Calculated properties

At the DFT-PBEsol level, a (001) slab of dicalcium cuprate (about 12 Å thick) shows a workfunction of 2.8 eV.
At the DFT-PBEsol level, a freestanding sheet of Mo₂TeSe₃ (remark: doubtful) shows a workfunction of 4.7 eV.
According to DFT-PBEsol, the (112̄0) face of TiAl₄ in No. 166 (5.9 Å film) has a workfunction of 4.0 eV.
According to DFT-PBE, the (112̄0) face of HfTaO₄ in No. 166 (3.5 Å film) has a workfunction of 2.8 eV.
According to DFT-PBEsol, the (101̄1) face of rhombohedral elemental bismuth in No. 166 (14.8 Å film) has a workfunction of 4.2 eV. Experiment gives Bi (R-3m) a work function of 4.4 eV (average over several experimental determinations).
At the DFT-PBE level, the (0001) face of D019 Ti₃In (7.1 Å film) shows a workfunction of 4.2 eV.
According to DFT-PBEsol, lutetium substituting for zirconium (site 1 of 2) in a sheet of HfZr₂TaS₈ (1 in 4) has a workfunction of 5.4 eV.
At the DFT-r2SCAN level, the (101̄1) face of Au₄Cu in No. 166 (7.6 Å film) shows a workfunction of 5.1 eV.
According to DFT-r2SCAN, the (110) face of face-centered cubic titanium (14.3 Å film) has a workfunction of 3.3 eV. As measured, Ti (P63/mmc) has a work function of 4.33 eV (approximate).
According to PW91, the (010) face of E-phase TiNiSi (5.5 Å film) has a workfunction of 4.2 eV.
At the MS2 level, the (010) face of Sb₄SeTe₅ in No. 12 (6.3 Å film) shows a workfunction of 4.8 eV.
At the AM05 level, the (101̄0) face of Laves phase Mg₂Cu₃Si (4.3 Å film) shows a workfunction of 3.4 eV.
According to DFT (LDA), the (101̄0) face of α-nickel monosulfide in No. 194 (11.8 Å film) has a workfunction of 5.6 eV.
At the DFT-PBEsol level, a (010) slab of platinum digermanide (about 12 Å thick, with Al for the outermost Ge) shows a workfunction of 4.0 eV.
According to DFT-PBE, the (001) face of epsilon-FeSi-type nickel monosilicide (6.8 Å film) has a workfunction of 4.6 eV. Experimentally, NiSi (Pnma) has a work function of 4.84 eV (approximate value).
According to rev-vdW-DF2, a freestanding sheet of graphite (carbon) in No. 194 (4 layers) (remark: doubtful) has a workfunction of 4.5 eV. Measurements on C (graphene monolayer, P63/mmc) find a work function of 4.4 eV (monolayer, UPS).
At the DFT-PBE level, the (110) face of NiCuAl₂ in No. 123 (6.2 Å film) shows a workfunction of 4.6 eV.
According to DFT (LDA), the (100) face of PtNiSi₂ in No. 31 (5.2 Å film) has a workfunction of 4.9 eV.
At the WC level, the (001) face of diiron silicide in No. 139 (17.6 Å film) shows a workfunction of 4.6 eV.
At the DFT-PBE level, the (110) surface of B2 FeCo in Pm-3m (12.1 Å film) shows a workfunction of 4.8 eV.
According to DFT-r2SCAN, the (100) face of LaAuAl₃ in No. 107 (8.8 Å film) has a workfunction of 4.1 eV.
According to DFT-PBEsol, the (101̄0) face of germanium in No. 194 (10.3 Å film) (remark: doubtful: the cells may differ in a second way, such as a distortion that only some of them made, so their differences needn't come from the stated change) has a workfunction of 4.2 eV. In experiments on Ge (diamond, Fd-3m), the work function is 5 eV.
At the DFT-r2SCAN level, the (10-10) surface of Hf2ZrCN2 in P-3m1 (5.6 Å film) shows a workfunction of 3.9 eV.
According to DFT-PBE, the (110) face of MoGeSi in No. 107 (6.9 Å film) has a workfunction of 4.2 eV.